With r2SCAN, we obtain for Zn2SnSiN4 (Pmn21) a κL along a at 300 K (BTE, r2SCAN) of 40.30 W/m-K, a r2SCAN lattice thermal conductivity κL in the b direction at 300 K from the phonon Boltzmann equation of 32.26 W/m-K, a κL along c at 300 K (r2SCAN-BTE) of 41.16 W/m-K, a phonon mean free path at which the normalized cumulative κL reaches 0.5 (BTE with r2SCAN, T = 300 K) of 380.5 nm, an isotope-pure κph at T = 300 K, averaged over directions (BTE, r2SCAN) of 41.04 W/m-K and a four-phonon scattering fraction for heat-carrying modes at 300 K from the Boltzmann transport equation with r2SCAN of 3.8 %. With r2SCAN, we obtain for epsilon-lutetium sulfide a modulus of elasticity in shear of 35 GPa and an elastic modulus (E) of 91 GPa. Calculations on lithium nickel aluminum oxide (Li2Ni3AlO6) (C2, no. 5) with r2SCAN+U yield a maximum magnetic moment on an individual atom of 1.66 μ_B, a μ0M of 0.00 T and an energetic preference for ferromagnetism over the lowest-lying alternative ordering of -55 meV per magnetic atom. Calculations on thallium bismuth selenide (TlBiSe2) (R-3m, no. 166) with AMSET without the carriers' screening of phonons (r2SCAN's bands fitted to HSE06's, with spin-orbit coupling) yield a ratio of POP to total scattering rate for electrons in the pristine crystal at T = 600 K of 97 %, a best-to-worst-axis S²σ ratio at 600 K from AMSET, at the electron concentration that maximizes the best-axis S²σ of 1.0, an AMSET-calculated best-axis power factor (PF) at 600 K, maximized over electron concentration of 13.7 μW/(cm K²), an electrical conductivity σ calculated with AMSET for 10¹⁹ cm⁻³ electron doping at 600 K of 138 S/cm and a μn from AMSET at 600 K and 10¹⁹ electrons/cm³ of 85 cm² V⁻¹ s⁻¹. With r2SCAN+rVV10, for the best-conducting or the mean polarisation, we obtain for AgTe3 (Im-3m) an energy of the lowest-lying plasmon mode for the most conducting or the mean polarization of 2.89 eV. With r2SCAN, we obtain for gadolinium vanadate (GdVO4) (I4_1/amd, no. 141) (remark: without scattering by spins) a κL along a at 300 K (BTE, r2SCAN) of 7.51 W/m-K, a r2SCAN lattice thermal conductivity κL in the b direction at 300 K from the phonon Boltzmann equation of 7.51 W/m-K, a κL along c at 300 K (r2SCAN-BTE) of 9.30 W/m-K, an isotope-pure κph at T = 300 K, averaged over directions (BTE, r2SCAN) of 8.14 W/m-K and a maximum directional lattice thermal conductivity at 300 K from the Boltzmann transport equation with r2SCAN of 9.30 W/m-K. Measurements on GdVO4 (I41/amd) find a thermal conductivity of 8.5 W/(m K) (in the basal plane, 295 K, quasi-one-dimensional flash method) and a thermal conductivity of 12.3 W/(m K) (zircon, single crystal, along c, 300 K, undoped). Calculations on Y2CoSi2 (C2/m) with PBEsol yield a calculated bandgap energy of 0.00 eV. Calculations on the (0001) facet of potassium copper phosphide (K3Cu3P2) (R-3m, no. 166) with r2SCAN+rVV10 yield a VBM depth below vacuum of 2.02 eV. Calculations on rubidium silver hafnium telluride (RbAgHfTe3) (P2_1/m, no. 11) with perturbation theory (r2SCAN) yield a clamped-ion permittivity ε∞ used for AMSET transport calculations of 8.5. With r2SCAN, we obtain for niobium selenide (Nb3Se2) (I4/mmm, no. 139) a ΔHf of -0.72 eV/atom. With the Boltzmann equation for a metal (r2SCAN, scaled by Ziman's formula, with PBEsol's spin-orbit correction), we obtain for bismuth scandium telluride (BiSc3Te2) (P6_3/mmc, no. 194) (spin-orbit: if heavy) a r2SCAN Ziman electron-phonon resistivity at 77 K, SOC-corrected where applicable of 5.19 μΩ cm. With r2SCAN, we obtain for Sr3CrO6 (Cmc21) a static εr of 13.3. Calculations on neodymium tantalum oxide (NdTa3O9) (P2_1/m, no. 11) with r2SCAN+rVV10 yield a B0 of 150 GPa. With r2SCAN+rVV10, we obtain for magnesium zinc sulfide (Mg3ZnS4) (Pmn2_1, no. 31) (temperature: 300) a κL along c at 300 K (r2SCAN-BTE) of 14.41 W/m-K. With vdW-DF-cx, we obtain for GeSb3Se6 (R3, no. 146) a ΔHf of -0.13 eV/atom. Calculations on Ba3Ir intermetallic (P6_3/mcm, no. 193) with r2SCAN yield an average volume per atom of 51.3 Å³ per atom.